* Cs2LiTlCl6 (Fm-3m, #225): PBEsol lowest optical phonon at the zone centre (negative if imaginary) 40.70 cm⁻¹
* Mg3La2Cu (Pmm2, #25): r2SCAN volume 26 Å³/atom
* Na2La4Ta2S11O (P1, #1): PBEsol (remark: without LO-TO splitting) top optical phonon 632 cm-1
* Sr4PbO5 (I4): HSE06 lowest optical phonon at the zone centre (negative if imaginary) 58.77 cm⁻¹
* YTiS (P4/nmm, #129): MACE-MPA-0 (machine-learned potential) bulk modulus 82 GPa
* RbLiO (P4/nmm): PBEsol (remark: doubtful) volume 17 Å³/atom; vs measured: RbLiO (Pnma): volume 17.11 Å³/atom (diffraction)
* AsTe3 (P4/mmm, #123): PBEsol lowest optical phonon at the zone centre (negative if imaginary) 44.64 cm⁻¹
* Cu2SiTe3 (Cmc2_1, #36): SevenNet-0 (machine-learned potential) energy of formation -0.1 eV/atom
* CsIn4Cl5 (I4/m, #87): r2SCAN mean electron mass 0.63 m_e
* PbCdSe2 (R-3m, #166), uniaxial strain ε = -1% along [0001]: r2SCAN volume 26 Å³/atom
* ZnIr2S4 (Fd-3m): SCAN0 calculated band gap 3.1 eV
* PtPbSbO6 (P312): r2SCAN+rVV10 density of states within about 0.2 eV of the Fermi level 0.318 states/eV per atom
* Ba3Bi2Se6 (R-3m): LAK mean electron mass 0.42 m_e
* K2InBiI5Br (P1): PET-OMat-S (machine-learned potential) bulk modulus 11 GPa
* Ga2AlTe3 (C2/m, #12), uniaxial strain ε = -2.4% along [010]: r2SCAN+D3(BJ) (remark: without LO-TO splitting) top optical phonon 386 cm-1
* CaZn2Cu4 (I4/mmm, #139): r2SCAN energy of formation -0.1 eV/atom
* Nb5Al (Cmmm, #65): HSE06 energy of formation -0.2 eV/atom
* VSe2 (Pnma, #62), same cell size and shape as HfSe2: PBEsol density of states within about 0.4 eV of the Fermi level 0.806 states/eV per atom, spin polarisation near the Fermi level 54.20 %, largest spin moment on one atom 1.402 μB
* Cd6TiO8 (Fm-3m, #225): MS0 volume 14 Å³/atom
* ordered TiTa2.5Nb0.5 (I4/mmm, #139): PET-OMAD-S (machine-learned potential) (remark: without LO-TO splitting) top optical phonon 217 cm-1
* BaTiAsPS8 (P3): WC (remark: doubtful: it includes the strain energy of another functional's geometry) energy of mixing from BaTiP2S8 and BaTiAs2S8 in the P-3 structure 1.040 meV/atom
* CaZnGa2 (Cmcm): PBEsol phonon-limited resistivity at 300 K 26 μΩ cm
* ZrP2 (P6/mmm, #191), same cell size and shape as ZrGa2: CHGNet 0.3.0 (machine-learned potential) (remark: doubtful: it relaxed to a cell whose proportions differ from the given one's by over 8%; without LO-TO splitting) top optical phonon 163 cm-1
* Ti2IrSi2 (Immm, #71): PET-MAD-S 1.6 (machine-learned potential) volume 15 Å³/atom